First-principles data

With PET-OMat-S (machine-learned potential), we obtain for the (10-10) surface of Mg2PtSi [P6_3/mmc] (7.4 Å film) a surface energy of 1.32 J m-2. Calculations on the (110) surface of AlPt [P4/mmm] (6.8 Å film) with DFT (PBEsol) (remark: doubtful: it includes the strain energy of another functional's geometry) yield a surface energy of 1.16 J m-2. With DFT (PBEsol), we obtain for As2Ru2Sr [I4/mmm] a unit-cell parameter a of 4.165 Å, a lattice constant c of 10.98 Å, a crystallographic density D_x of 7.667 g/cc, an average nearest-neighbour interatomic distance of 2.592 Å and a shortest nearest-neighbor distance of 2.410 Å. When it is measured, a = 4.171, c = 11.184 Å (ThCr2Si2-type tetragonal, powder XRD). With PET-OMAD-S (machine-learned potential), we obtain for AsBi [C2/m] a ΔH_f of 0.05 eV atom⁻¹. With PET-OMat-S (machine-learned potential), we obtain for the (10-11) surface of Co6Ge6Ti [P6/mmm] (7.6 Å film) a surface energy of 1.45 J m-2. With SevenNet-0 (machine-learned potential), we obtain for Al2CdO4 [Cmcm] a θ_D from elastic constants of 516.0 K. Calculations on a neutral vacancy on the Al sublattice (site 1 of 4) in Al4Ga3InN8 [Pm] (32-atom cell, from the pure elements) with PET-OMat-S (machine-learned potential) yield a formation enthalpy of 8.46 eV. Calculations on a free-standing 2D crystal of ordered GaTe0.5Se0.5 [P3m1] (4 layers) with PBE+D3 yield an E_vac − E_VBM of 4.71 eV. With DFT (PBEsol), we obtain for the (11-20) surface of AgCo [P-6m2] (5.3 Å film) a net spin moment of 0.88 μB/atom. Calculations on a free-standing 2D crystal of AlO3Sc [P3m1] (1 layer) with vdW-DF (remark: doubtful: it includes the strain energy of another functional's geometry) yield a ΔH_f of -3.25 eV atom⁻¹. With DFT (PBE), we obtain for a neutral vacancy on the S sublattice in HfSSe [P3m1] (under +1% of biaxial strain in the (0001) plane, 27-atom cell, from the pure elements) (remark: doubtful: it includes the strain energy of another functional's geometry) a formation enthalpy of 3.81 eV. Calculations on Cl substituting for O (site 1 of 2) in Cs3TaO8 [I-42m] (1 in 16) with DFT (PBEsol) yield an energy of substitution of -0.21 eV. Calculations on AlGa2Li3O6 [C2/m] with DFT (PBE) yield a crystallographic density D_x of 4.417 g/cc, an average nearest-neighbour interatomic distance of 2.003 Å, a unit-cell parameter a of 5.037 Å, a lattice constant b of 8.724 Å, a lattice constant c of 5.129 Å and an interaxial angle β in the conventional cell of 109.1 degrees. With DFT (PBEsol), we obtain for the (001) surface of PdPtSe4 [P2_1/c] (8.9 Å film) an E_vac − E_VBM of 4.83 eV. With PBE+D3(BJ), we obtain for a free-standing 2D crystal of ordered Zr0.75Ti0.25Se2 [Pmm2] (2 layers) (remark: doubtful) an E_vac − E_VBM of 5.50 eV. With DFT (PBE), we obtain for the (11-20) surface of ordered Cd0.5Zn0.5Te [P3m1] (6.8 Å film) an average nearest-neighbour interatomic distance of 2.673 Å, a slab thickness d between the centres of the outermost atoms of 5.003 Å and a shortest nearest-neighbor distance of 2.600 Å. With hybrid DFT (HSE06), we obtain for a free-standing 2D crystal of SSeW [P-3m1] (1 layer) (remark: doubtful) an E_vac − E_VBM of 5.48 eV. With DFT (PBEsol), we obtain for substitutional vanadium on the Ta site in C2Nb2TaTi [P3m1] (1 in 4) a D(E) averaged from about 0.4 eV below to about 0.4 eV above E_F of 0.615 states/eV per atom. Calculations on the (100) surface of alpha-CdSO4 [Pmn21] (13.0 Å film) with DFT (PBE) yield a CBM depth below vacuum of 4.56 eV. Calculations on neutral In on the Sr site (6-fold site) in Al4In3Sr11 [Fm-3m] (36-atom cell, from the pure elements) with WC (remark: doubtful: it includes the strain energy of another functional's geometry) yield a formation enthalpy of 0.79 eV. With PBE0@PBE, we obtain for the (100) surface of HfO2 [Pca2_1] (10.5 Å film) a CBM depth below vacuum of 2.01 eV. Experiment gives HfO2 (phase not stated) an electron affinity of 2.7 eV. Calculations on the (100) surface of ordered Hf0.5Ti0.5O2 [P2_1] (4.9 Å film) with DFT (PBE) yield a calculated bandgap of 2.72 eV. In the lab, Hf0.5Ti0.5O2 (orthorhombic, Pbcn) shows an optical gap of 3.42 eV (nanostructure, nanocrystalline sputtered film, allowed indirect transition, optical transmission). With DFT (PBEsol), we obtain for the (100) surface of AlO4P [I-4] (10.1 Å film) a CBM depth below vacuum of 4.49 eV. Calculations on GeSb2Se4 [R3m] with rev-vdW-DF2 (remark: doubtful: the gap is so narrow that the bands may be inverted) yield a hole effective mass (harmonic mean over directions) of 0.146 mₑ.